{"compound": "Y3ZnC3", "space_group": "Pmma, No. 51", "method": "r²SCAN+rVV10", "volume [Å³ per atom]": 17.7}
{"compound": "Sr2V0.375Ti0.625O4", "space_group": "I4/mmm, No. 139", "system": "random alloy", "method": "r²SCAN+U", "volume [Å³ per atom]": 13.5}
{"compound": "BaGe2As2", "space_group": "P42mc, No. 105", "experiment": "volume 26.26 Å³/atom (diffraction)", "method": "r²SCAN+rVV10", "volume [Å³ per atom]": 26.5}
{"compound": "Sr4Ir0.5Rh0.5O6", "space_group": "R-3c, No. 167", "system": "random alloy", "method": "DFT (r2SCAN)", "volume [Å³ per atom]": 14.8}